Computed values

crystal & space group & case & method & remark & result & measured \\
\hline
A15 Ti$_{3}$Pd & - & - & N12 & without LO-TO splitting & highest Γ-point phonon frequency 265 1/cm & - \\
RuAu & P4/nmm, tetragonal & in the unit cell of NiAu & HSE06 & doubtful: it relaxed to a cell whose proportions differ from the given one's by over 8% & minimum optical phonon frequency ω$_{min}$ at the Γ point (imaginary modes negative) 93.73 1/cm & - \\
HfIr$_{4}$Al$_{3}$ & P4/mmm, tetragonal & - & HSE06 & - & N(E) within ~0.2 eV of E$_{F}$ 0.201 states/eV per atom & - \\
Al$_{2}$B$_{2}$P$_{3}$As & P3m1, trigonal & - & PBEsol & - & minimum optical phonon frequency ω$_{min}$ at the Γ point (imaginary modes negative) 57.36 1/cm & - \\
YTlSe$_{3}$ & R3m, rhombohedral & - & rev-vdW-DF2 & - & atomic volume 29 Å^3/atom & - \\
MgAl$_{2}$O$_{4}$ & R3m, rhombohedral & - & SCAN & doubtful: it includes the strain energy of another functional's geometry & energy difference ΔE with respect to the Fd$\bar{3}$m phase 47.13 meV atom⁻¹ & - \\
ScTa3Zr2 & P-62m & - & MS-B86bl & doubtful: it includes the strain energy of another functional's geometry & formation enthalpy 0.3 eV/atom & - \\
PdCo$_{8}$ & I4/mmm, tetragonal & (001) biaxial strain, ε = +1% & MEAM (force field) & - & minimum optical phonon frequency ω$_{min}$ at the Γ point (imaginary modes negative) 148.3 1/cm & - \\
AgNbMoAl & P4mm, tetragonal & - & LAK & - & calculated electronic band gap 0.0 eV & - \\
InGaAl3P5 & Imm2 & - & MACE-MPA-0+D3(BJ) (machine-learned potential) & - & bulk modulus K 92 GPa & - \\
BaIrNiCu & R3m, rhombohedral & (0001) biaxial strain, ε = +0.8% & HSE06 & without LO-TO splitting & highest Γ-point phonon frequency 227 1/cm & - \\
In$_{4}$Sn$_{2}$TeS & I$\bar{4}$, tetragonal & in the unit cell of Ga$_{4}$Sn$_{2}$TeS & PBEsol & - & calculated electronic band gap 0.4 eV & - \\
Sr$_{2}$Mg$_{3}$O$_{5}$ & Immm, orthorhombic & uniaxial strain ∥ [001]: +1.6% & rigid-ion Morse (force field) & - & strain energy per atom 1.594 meV atom⁻¹; stress along the uniaxial loading direction (positive for tension) 2.408 GPa & - \\
Ta3W & Immm & - & HSE06 & - & calculated electronic band gap 0.0 eV & - \\
ZnTe & R3m, rhombohedral & - & PBEsol & without LO-TO splitting & highest Γ-point phonon frequency 200 1/cm & ZnTe (zinc blende, F-43m): highest zone-centre phonon 177 cm⁻¹ (single crystal, 300 K, off-resonance Raman) \\
Pd$_{3}$Se$_{2}$ & R32, rhombohedral & P = 7.5 GPa & PBEsol & - & N(E) within ~0.2 eV of E$_{F}$ 0.328 states/eV per atom & - \\
LuSbO$_{4}$ & I4$_{1}$/a, tetragonal & - & HSE06+BSE & - & refractive index n at 589 nm with electron-hole interaction 2.108 & - \\
CoAs$_{2}$O$_{6}$ & P$\bar{3}$1m, trigonal & - & HSE06 & not the ground state & calculated electronic band gap 4.1 eV & - \\
NaYS$_{2}$ & R$\bar{3}$m, rhombohedral & - & WC & - & calculated electronic band gap 2.2 eV & NaYS2 (R-3m): band gap 4.01 eV (doped, band edge in photoluminescence excitation) \\
Rb2PbO3 & Cmc21 & - & HSE06 & - & calculated electronic band gap 2.8 eV & - \\
PtAl4Si & P4/mmm & - & HSE06 & - & atomic volume 17 Å^3/atom & - \\
zinc-blende AlP & - & uniaxial strain ∥ [111]: +3.6% & LDA & - & static dielectric constant ε$_{0}$ 11 & unstrained AlP (F-43m): static permittivity 9.8 (compilation) \\
Cu2CdSnSeTe3 & Cm & -1.5% uniaxial strain along [010] & PBEsol & - & N(E) within ~0.2 eV of E$_{F}$ 0.068 states/eV per atom; strain energy per atom 1.182 meV atom⁻¹; stress along the uniaxial loading direction (positive for tension) -0.880 GPa & - \\
Heusler CrFe2Ga & Fm-3m & - & PBEsol & - & N(E) within ~0.2 eV of E$_{F}$ 1.042 states/eV per atom; average electron speed at the Fermi level 1.197 10⁵ m/s; spin polarisation in the vicinity of the Fermi level 84.42 %; maximum atom-resolved spin moment 1.116 μB & - \\
Mo$_{3}$SnS$_{7}$Te & P3m1, trigonal & uniaxial [1$\bar{1}$00] strain of +1%, laterally clamped & r2SCAN+rVV10 & - & N(E) within ~0.4 eV of E$_{F}$ 0.087 states/eV per atom & - \\
Hg$_{2}$Zn$_{3}$S$_{3}$Se$_{2}$ & R3m, rhombohedral & - & vdW-DF3-opt2 & doubtful: it includes the strain energy of another functional's geometry & formation enthalpy -0.5 eV/atom & - \\
Sc$_{2}$RuIn & P4/mmm, tetragonal & P = 6 GPa & PBEsol & - & atomic volume 18 Å^3/atom & Sc2RuIn (P4/mmm) at ambient pressure: volume 19.23 Å³/atom (293 K, diffraction) \\
D03 Fe$_{3}$Ga & Fm$\bar{3}$m, cubic & [001], [110] shear strain component = +6.75% & r2SCAN & - & net spin moment 1.9 μB/atom & - \\
TaW4Ru & P-3m1 & - & HISS & - & N(E) within ~0.2 eV of E$_{F}$ 0.468 states/eV per atom & - \\
AgIn$_{3}$As$_{2}$S$_{2}$ & P$\bar{4}$m2, tetragonal & P = 4.5 GPa & LDA & - & minimum optical phonon frequency ω$_{min}$ at the Γ point (imaginary modes negative) 10.26 1/cm & - \\
ScSb$_{3}$Se$_{4}$Te$_{2}$ & Pm, monoclinic & - & LDA & - & atomic volume 27 Å^3/atom & - \\
TiTaNiAu & P4mm, tetragonal & - & r2SCAN & - & formation enthalpy -0.3 eV/atom & - \\